First-principles data

formula, space group, system, functional, remark, result, lab value
intermetallic ZnLaYAl, "F-43m, No. 216", -, DFT-HSE06, without LO-TO splitting, highest zone-center phonon 219 cm-1, -
MgCuAgHfTe4, I-4, -, DFT-PBEsol, doubtful, static dielectric constant 12, -
Y2LuInO, P4/mmm, -, DFT (LDA), -, density of states within about 0.2 eV of the Fermi level 0.542 states/eV per atom, -
barium tin sulfide BaSn2S3, "C2/c, No. 15", -, DFT-r2SCAN, -, lowest optical phonon at the zone centre (negative if imaginary) 35.01 cm⁻¹; mean lattice thermal conductivity at 300 K 1.228 W/(m K); mean lattice thermal conductivity at 300 K with a single isotope of each element 1.235 W/(m K), -
β-MoB, Cmcm, "+1% biaxial strain in the (010) plane, other dimensions held", DFT-PBEsol, without LO-TO splitting, highest zone-center phonon 669 cm-1, -
cubic aluminum nitride, "F-43m, No. 216", under uniaxial strain of -0.5% in the [111] direction, DFT-HSE06, -, calculated smallest direct gap 5.570 eV, "AlN (F-43m): smallest direct gap 5.93 eV (film, spectroscopic ellipsometry)"
AsSeBr, "P21/m, No. 11", -, PBE0, -, calculated band gap 2.2 eV, -
BeS, P42/mnm, -, PET-MAD-S 1.6 (machine-learned potential), -, mean lattice thermal conductivity at 300 K 75.42 W/(m K); lattice thermal conductivity across the c axis at 300 K 60.70 W/(m K); lattice thermal conductivity along the c axis at 300 K 104.8 W/(m K); mean lattice thermal conductivity at 300 K with a single isotope of each element 79.38 W/(m K), -
strontium calcium mercury germanide SrCaHgGe, "I-4m2, No. 119", -, MACE-MPA-0 (machine-learned potential), -, highest zone-centre vibration of the computed cell 152.8 cm⁻¹, -
Zr2Co2Ag, Immm, -, DFT-PBEsol, -, density of states within about 0.2 eV of the Fermi level 0.901 states/eV per atom; spin polarisation near the Fermi level -3.30 %; largest spin moment on one atom 0.168 μB, -
Ti3S2Se3Te, "P3m1, No. 156", "+3.6% shear, axes [11-20] and [1-100]", DFT (LDA), -, density of states within about 0.2 eV of the Fermi level 0.383 states/eV per atom; energy relative to the unstrained cell 3.762 meV/atom; shear stress 1.599 GPa, -
strontium palladium fluoride SrPdF6, "Fm-3m, No. 225", -, DFT (LDA), doubtful, hole mass (harmonic mean over directions) 5.043 m_e, -